First-principles data

Formula & Space group & Method & Mean atomic volume [Å³/atom] & experimental value \\
\hline
K3Mo4O12 & P4/mmm, No. 123 & r²SCAN & 12.4 & - \\
Si5As2P2H8 & C2, No. 5 & r²SCAN & 16.6 & - \\
B3AsO6 & C2, No. 5 & PBE & 36.9 & - \\
Li2CrF6 & P42/mnm, No. 136 & r2SCAN+U & 10.2 & Li2CrF6 (P21/c): volume = 10.38 Å³/atom (diffraction) \\
Cu2FeTiS4 & P-4m2, No. 115 & HSE06 & 19.3 & - \\
AgYTe2 & P3m1 & HSE06 & 32.0 & - \\
BaGdMoO4 & Cmcm, No. 63 & r2SCAN+U & 14.8 & - \\
LaOI (lanthanum oxide iodide) & P4/nmm, No. 129 & r2SCAN+D3 & 26.4 & volume = 26.12 Å³/atom (diffraction) \\
Cs2Ag2TiTe4 & C222, No. 21 & PBE & 37.3 & - \\
Ag2MgHfO4 & C2/c, No. 15 & PBE & 14.0 & - \\
CrSeBr (chromium selenide bromide) & I41md, No. 109 & r²SCAN & 23.6 & - \\
CsNaCoI4 & I-4, No. 82 & r2SCAN+rVV10 & 42.8 & - \\
Rb2TcOF4 & Cmcm, No. 63 & r²SCAN & 19.1 & - \\
Ni3Pt & R-3m, No. 166 & r²SCAN & 11.9 & - \\
MnCo2B3 & Cmcm & r²SCAN & 7.9 & - \\
LuSc2Co & C2/m, No. 12 & PBEsol & 20.5 & - \\
LaCrOS2 & Pnma, No. 62 & r2SCAN+rVV10 & 17.5 & volume = 17.41 Å³/atom (diffraction) \\
LiYFeH6 & F-43m, No. 216 & PBE & 8.1 & - \\
RbTi3O5N & Immm & r2SCAN+rVV10 & 13.6 & - \\
LaWRu4Ge3 & I4mm, No. 107 & r²SCAN & 16.7 & - \\
CsLuGeS4 & R-3, No. 148 & r2SCAN+rVV10 & 31.6 & - \\
NaLaSe2 & R-3m, No. 166 & r²SCAN & 28.5 & - \\
Cl2·H2O & P21, No. 4 & r2SCAN+D4 & 16.7 & - \\
NiMn4F10 & P42/mnm & r2SCAN+U & 12.8 & - \\
AgTaO3 (silver tantalate) & R-3c, No. 167 & HSE06 & 12.2 & AgTaO3 (R3c): volume = 12.10 Å³/atom (diffraction) \\
BaCo2S3 & Cmcm, No. 63 & r²SCAN & 22.1 & - \\
LiAsSe2 & Cc, No. 9 & PBE & 22.6 & volume = 21.74 Å³/atom (100 K, diffraction) \\
HfAuGa & P-6m2 & r²SCAN & 18.1 & - \\
AsSeI & P3m1, No. 156 & r²SCAN & 30.1 & AsSeI (P21/c): volume = 30.09 Å³/atom (diffraction) \\
RhVO4H & P2/m & r²SCAN & 8.8 & - \\
ScBe12 & I4/mmm & PBE & 9.0 & - \\
Ag2Te (disilver telluride) & I4132, No. 214 & PBE & 137.5 & Ag2Te (P21/c): volume = 22.56 Å³/atom (297 K, diffraction) \\